Computed values

Calculations on Al4GaPSb4 (R3m) ((0001)-plane biaxial strain: +2%) with GGA-PBEsol yield a lowest optical phonon at the zone centre (negative if imaginary) of 36.37 cm⁻¹. Calculations on Sn2Pd (Fm-3m) (ε_[001] = +1.5%, uniaxial) with PET-OMAD-S (machine-learned potential) (remark: without LO-TO splitting) yield a highest zone-center phonon frequency of 137 cm-1. Calculations on ordered Sn0.125Si0.875 (Amm2) (keeping the GeSi7 lattice) with LDA yield a density of states within about 0.2 eV of the Fermi level of 0.040 states/eV per atom. With MACE-MPA-0 (machine-learned potential), we obtain for AgSrSi3 (I4mm) a lowest optical phonon at the zone centre (negative if imaginary) of 89.42 cm⁻¹. With GGA-PBEsol, we obtain for CsCa2NaCl6 (R3) (remark: without LO-TO splitting) a highest zone-center phonon frequency of 262 cm-1. With MACE-MPA-0 (machine-learned potential), we obtain for YAuZnAl2 (I4mm) a formation energy of -0.57 eV/atom. Calculations on MoW3S4O4 (Pm) (uniaxially strained by -3% along [100], zero transverse strain) with rVV10 yield a lowest optical phonon at the zone centre (negative if imaginary) of 18.23 cm⁻¹. Calculations on PtAuSrSi2 (I-4m2) with r²SCAN yield a phonon-limited resistivity at 300 K of 38.4 μΩ cm. Calculations on MgCdPbZnSe4 (I-4) with r2SCAN+SOC yield a calculated band gap of 1.35 eV. With rev-vdW-DF2, we obtain for ZrTaAlC (Cm) a calculated band gap of 0.00 eV. With SOGGA11, we obtain for O3-MoLiO2 a volume of 8.5 Å³/atom. With LDA, we obtain for MoWSi4 (Cmmm) (on the lattice of MoWGe4) a density of states within about 0.2 eV of the Fermi level of 0.129 states/eV per atom. With GGA-PBEsol, we obtain for NiAgY (Imma) a longitudinal speed of sound in a polycrystal of 4.485 km/s, a transverse speed of sound in a polycrystal of 2.213 km/s and an elastic Debye temperature of 284.1 K. With HSE, we obtain for GaAl2N3 (I-4m2) (+2.4% uniaxial strain along [100], other dimensions held) a calculated smallest direct gap of 4.296 eV. Experimentally, GaAl2N3 (alloy, P63mc) has a band gap of 4.87 eV (film, optical transmittance and reflectance). With BLYP+D3(BJ)-ATM, we obtain for PtBa2H4 (I4/mmm) a static dielectric constant of 14.1. Calculations on AlBN2 (Pm) (+2% uniaxial strain along [100]) with LDA yield a calculated smallest direct gap of 3.091 eV. Calculations on Ga2B3As3Sb2 (Imm2) (16 GPa) with HSE yield a calculated band gap of 0.00 eV. Calculations on Zn3CdO4 (Pmmm) with RPA@r2SCAN yield a formation energy of -1.50 eV/atom. Calculations on K4SiGeAs4 (I222) with r²SCAN yield a formation energy of -0.56 eV/atom. Calculations on Ti2HfO (Cmmm) with r²SCAN yield a volume of 14.5 Å³/atom. Calculations on Ga2InSc2N5 (C2/m) with r²SCAN yield a volume of 10.9 Å³/atom. Calculations on PtPd2TcO6 (Cmmm) with GGA-PBEsol yield a bulk modulus of 211 GPa. Calculations on indium(III) arsenide (InAs) (P4/nmm) with vdW-DF-cx yield a lowest optical phonon at the zone centre (negative if imaginary) of 61.27 cm⁻¹. With HSE, we obtain for CaIn2O4 (Fd-3m) (on the lattice of CaY2O4) a calculated band gap of 2.99 eV. Experimentally, unstrained CaIn2O4 (orthorhombic, Pnma) has a band gap of 3.88 eV (powder, diffuse reflectance). Calculations on AlAuTi (Immm) with SCAN (remark: doubtful: it includes the strain energy of another functional's geometry) yield a formation energy of -0.68 eV/atom. Calculations on MgSe2 (R-3m) ((0001)-plane biaxial strain: +3.6%) with HSE yield a calculated band gap of 0.97 eV. With HSE, we obtain for CsNCO (R3m) a calculated band gap of 5.49 eV. With GGA-PBEsol, we obtain for V3NbCN3 (P3m1) a lowest optical phonon at the zone centre (negative if imaginary) of 156.4 cm⁻¹, a resistivity from phonons at 300 K (in the basal plane) of 17.42 μΩ cm, a resistivity from phonons at 300 K (along c) of 103.3 μΩ cm, an electron-phonon coupling constant λ of 0.242 and an electrons' mean free path at 300 K of 7.061 nm. With r²SCAN, we obtain for AlRhI6 (C2) (remark: doubtful: it includes the strain energy of another functional's geometry) a formation energy of -0.73 eV/atom. Calculations on BiAl2PTe4 (P2/m) with GGA-PBEsol yield a lowest optical phonon at the zone centre (negative if imaginary) of -122.4 cm⁻¹. Calculations on wurtzite-derived magnesium germanium nitride with GGA-PBEsol yield a static dielectric constant of 9.3. Calculations on ZnCu2Sc3 (P4/mmm) with r²SCAN yield a volume of 17.5 Å³/atom.